Calculated properties

We ran r2SCAN on ZrMnFePd₅ (space group #107) and found that its formation energy per atom is -0.54 eV atom⁻¹. When AsCl₃ (arsenous chloride) (space group #19) (scheme: MBD, parts: molecules) is calculated with PBE+MBD, the volume calculated with PBE plus many-body dispersion (MBD) is 31.17 Å³ per atom and the lattice energy E_latt at the PBE+MBD level is 40.4 kJ mol⁻¹. When Y7Te8I5 (space group Cm) is calculated with HSE06, the calculated Eg (direct) is 1.81 eV. We ran r2SCAN on BaCo4Se4 (space group I4/m) and found that its theoretical density is 6.28 g/cm^3, its E_hull (compound itself excluded from the hull) is 187 meV/atom, its cohesion energy is 4.00 eV atom⁻¹ and its total DOS at the Fermi energy is 0.48 per eV per atom. When Ba3(AsO4)2 (space group R-3m) (gap: HSE06, wavelength: 589, thickness: 500) is calculated with an independent-particle absorption spectrum (r²SCAN, shifted to HSE06's gap), the calculated offset of the absorption edge above Eg is 0.33 eV, the polarization anisotropy of the absorption onset is 0.00 eV, the abs. coeff. (589 nm) is 0.00 per μm, the maximum theoretical power conversion efficiency (PCE) of a solar absorber layer 500 nm thick is 0.0 %, the refractive index at 589 nm is 1.81 and the birefringence Δn at 589 nm is 0.013. When CeOs₂ (space group #227) is calculated with r2SCAN, the calculated band-gap energy is 0.00 eV. As measured, it has a band gap of 0 eV (C15 (MgCu2 type), a metal, no gap). We ran HSE06 on LiCuSbO₄ (space group #74) and found that its calculated band-gap energy is 3.34 eV. We ran HSE06+D3 on LaBiS₃ (space group #63) and found that its average volume per atom is 24.2 Å³ per atom. When YAuO₂ (space group #166) is calculated with r²SCAN+rVV10, the formation energy per atom is -2.46 eV atom⁻¹. When hexagonal Y2O2S (space group P-3m1) is calculated with HSE06, the calculated band-gap energy is 4.14 eV. As measured, it has a band gap of 4.6 eV. When CaNbO₃ (space group #2) is calculated with HSE06, the calculated band-gap energy is 1.89 eV. When ZrVF₆ (space group #225) is calculated with r²SCAN+U, the formation energy per atom is -3.66 eV atom⁻¹.